Computed values

| Compound | Symmetry | Case | Method | Remark | Result | experiment |
|---|---|---|---|---|---|---|
| C₄CuInN₄ | P4̄3m | - | HSE06 hybrid DFT | - | volume 22.6 Å³ per atom | - |
| Ga₆NP₅ | P3m1 | biaxial ε_∥ = -1%, (0001) plane | SCAN+rVV10 | - | energy relative to the unstrained cell 2.248 meV/atom; mean in-plane stress, positive in tension -2.279 GPa | - |
| PdGe2 | Cmce | - | r2SCAN meta-GGA | - | formation energy -0.15 eV per atom | - |
| Au₂N₄SeTe | P1̄ | 100% unlike-species pairs, P1̄ ordering | rev-vdW-DF2 | - | computed band gap 1.05 eV | - |
| LaO₉Ta₃ | Pnma | - | HSE12 | - | computed smallest direct gap 4.719 eV | - |
| Ba3PbS4 | P4/mmm | - | HSE06 hybrid DFT | - | computed band gap 2.12 eV | - |
| AgZnAlSe3 | Cc | - | GAM | doubtful: it includes the strain energy of another functional's geometry | energy relative to the Cm order with 71% unlike pairs -3.092 meV/atom | - |
| CoPtSi | P6₃/mmc | - | optB88-vdW | - | density of states within about 0.2 eV of the Fermi level 0.571 states/eV per atom | - |
| Cu₄Fe₃ | R3 | biaxial ε_∥ = +4.5%, (101̄0) plane | GGA-PBEsol | - | volume 11.9 Å³ per atom | - |
| CoGaMgO₄ | Imma | - | MACE-MPA-0 (machine-learned potential) | - | shear modulus (Hill average) 72.79 GPa; Young's modulus (Hill average) 182.8 GPa; Poisson's ratio (Hill average) 0.256; longitudinal speed of sound in a polycrystal 6.611 km/s; transverse speed of sound in a polycrystal 3.787 km/s; elastic Debye temperature 578.7 K | - |
| ClF₆K | R3̄m | - | r2SCAN meta-GGA | - | hole mass (harmonic mean over directions) 4.244 m_e | - |
| CCr₂La₂Si₂ | I4/mmm | 6 GPa | HSE06 hybrid DFT | - | computed band gap 0.00 eV | - |
| AgCNO | Pm | - | DFT-LDA | - | formation energy 0.32 eV per atom | - |
| BeCd₄S₅ | I4̄ | biaxial ε_∥ = +0.75%, (001) plane | BLYP | - | computed band gap 1.54 eV | - |
| Ge₂Pb₃RuY₃ | P6̄2m | - | PET-MAD-S 1.6 (machine-learned potential) | - | volume 23.6 Å³ per atom | - |
| SSe₂TeZn₄ | I4̄2m | - | HSE06 hybrid DFT | - | computed band gap 2.40 eV | - |
| BaCaZn2 | R3m | - | vdW-DF-cx | - | density of states within about 0.2 eV of the Fermi level 0.837 states/eV per atom; mean Fermi velocity 3.220 10⁵ m/s | - |
| CoFe₃Ni₁₂ | P4/mmm | - | optB88-vdW | - | magnetic moment 1.08 μB per atom | - |
| Pd₃Si₅Ti | Imm2 | - | r2SCAN meta-GGA | - | computed band gap 0.00 eV | - |
| GaIn₅N₃Sb₃ | P3m1 | - | r2SCAN meta-GGA | - | formation energy 0.00 eV per atom | - |
| CrFe₃ | P6₃/mmc | - | r²SCAN+SOC | doubtful | density of states within about 0.2 eV of the Fermi level 0.935 states/eV per atom; largest spin moment on one atom 2.505 μB; largest orbital moment on one atom, in size 0.047 μB | - |
| GeNb₇ | I4/mmm | under uniaxial strain of -1.5% in the [110] direction | r2SCAN meta-GGA | - | lattice constant a 4.634 Å; lattice constant c 13.12 Å; density 8.521 g/cm³; mean distance to the nearest neighbour 2.828 Å; shortest distance from Ge to its first shell of neighbours 2.850 Å; longest distance from Ge to its first shell of neighbours 2.850 Å | - |
| L-LiO₈Ta₃ | - | - | GGA-PBEsol | - | formation energy -2.84 eV per atom | - |
| wurtzite TeZn | P6₃mc | under uniaxial strain of +1% in the [112̄0] direction | GGA-PBEsol | - | computed smallest direct gap 1.271 eV | TeZn (P63mc): band gap = 2.3 eV (nanostructure, micro-photoluminescence of single nanowires at room temperature) |
| Al₂Mn₃Si | Cmmm | - | r2SCAN meta-GGA | - | density of states within about 0.2 eV of the Fermi level 0.419 states/eV per atom; spin polarisation near the Fermi level -33.16 %; shear modulus (Hill average) 98.68 GPa; Young's modulus (Hill average) 239.9 GPa; largest spin moment on one atom 2.657 μB; Poisson's ratio (Hill average) 0.216 | - |
| Al₂NiRu | P4/mmm | - | r2SCAN meta-GGA | - | density 7.051 g/cm³; mean distance to the nearest neighbour 2.539 Å; lattice constant a 2.978 Å; lattice constant c 5.674 Å; mean distance from the Ru site to its 8 nearest neighbours 2.539 Å | - |
| C₉H₉ClO₃ | P2₁ | 0.5 GPa | DFT-LDA | - | hole mass (harmonic mean over directions) 2.403 m_e | - |
| BInSb₄Sc₂ | P4̄m2 | - | PET-OMat-S (machine-learned potential) | - | formation energy 0.08 eV per atom | - |
| murdochite-type Mg₆MnO₈ | - | - | PBE0-1/3 | - | computed band gap 5.81 eV | - |
| HgMnH6 | C2/m | - | HSE06 hybrid DFT | - | computed band gap 0.00 eV | - |
| Sb₂Sc₃Se | Immm | - | r²SCAN+SOC | - | density of states within about 0.2 eV of the Fermi level 0.370 states/eV per atom | - |
| BiRuO3 | Pm-3m | - | r2SCAN meta-GGA | - | lattice constant a 3.957 Å; density 9.599 g/cm³; mean distance to the nearest neighbour 2.142 Å | - |